Mo4CaBaO8 in Amm2, +3.6% [001] uniaxial strain by HSE → density of states N(E) averaged over approximately EF ± 0.4 eV 0.181 states/eV per atom, elastic strain energy 13.14 meV/atom, uniaxial stress (tension positive) 10.08 GPa
MnGa4 in Im-3m, +2% biaxial strain in the (001) plane, other dimensions held by GGA-PBEsol → density of states N(E) averaged over approximately EF ± 0.4 eV 0.408 states/eV per atom, maximum zone-centre vibrational frequency of the computational cell 324.1 cm-1, maximum spin magnetic moment on a single atom 1.169 Bohr magnetons, elastic strain energy 9.562 meV/atom, avg. in-plane stress (+ = tension) 4.320 GPa [observed: unstrained MnGa4 (cubic PtHg4 type, Im-3m): ordered moment 0.8 μB (for Mn, 1.5 K, neutron powder diffraction)]
GaIn3PSb3 in Amm2 by SCAN+rVV10 → density of states N(E) averaged over approximately EF ± 0.4 eV 0.108 states/eV per atom
ordered Ti2Mg0.5Cd0.5 in Cmmm by HSEsol (remark: doubtful: the average over energy may be far from the value at the Fermi level itself, and can even change the other way) → density of states N(E) averaged over approximately EF ± 0.4 eV 0.401 states/eV per atom
CoTa4Si in I422 by vdW-DF-C09 → density of states N(E) averaged over approximately EF ± 0.4 eV 0.839 states/eV per atom
Ir3Co3Sc2B4 in Cmmm by LAK → density of states N(E) averaged over approximately EF ± 0.4 eV 0.435 states/eV per atom
SnGe5P6 in Cm, P = 1.5 GPa by r2SCAN+D3(BJ) → density of states N(E) averaged over approximately EF ± 0.4 eV 0.063 states/eV per atom
ordered Sn0.5Si0.5Pb in R3m by GGA-PBEsol → density of states N(E) averaged over approximately EF ± 0.4 eV 0.198 states/eV per atom, maximum zone-centre vibrational frequency of the computational cell 276.2 cm-1
AlGa4InNSb5 in Cm by r²SCAN → density of states N(E) averaged over approximately EF ± 0.4 eV 0.131 states/eV per atom
Zn4W2Ti5Zr in I4/mmm by GGA-PBEsol → density of states N(E) averaged over approximately EF ± 0.4 eV 0.868 states/eV per atom, polycrystalline shear modulus in the Voigt-Reuss-Hill approximation 56.94 GPa, modulus of elasticity (Hill average) 150.3 GPa, elastic stiffness c11 248.8 GPa, elastic stiffness c12 82.19 GPa, elastic stiffness c13 109.5 GPa
D022 vanadium trialuminide by HSE03 → density of states N(E) averaged over approximately EF ± 0.4 eV 0.195 states/eV per atom
Cu3Sn2Pb in R32, on the lattice of Ir3Sn2Pb by r2SCAN+rVV10 (remark: doubtful) → density of states N(E) averaged over approximately EF ± 0.4 eV 0.352 states/eV per atom
ScSeO in Cmce by GGA-PBEsol → density of states N(E) averaged over approximately EF ± 0.4 eV 0.181 states/eV per atom
Co2LaGe2 in I4/mmm by GGA-PBEsol (remark: doubtful: it relaxed to a cell whose proportions differ from the given one's by over 8%) → density of states N(E) averaged over approximately EF ± 0.4 eV 0.865 states/eV per atom
InRh2Fe in R-3m by GGA-PBEsol (remark: not the ground state) → density of states N(E) averaged over approximately EF ± 0.4 eV 0.928 states/eV per atom, maximum spin magnetic moment on a single atom 3.309 Bohr magnetons
La2CuAuZn4Ge2 in Amm2 by BEEF-vdW → density of states N(E) averaged over approximately EF ± 0.4 eV 0.410 states/eV per atom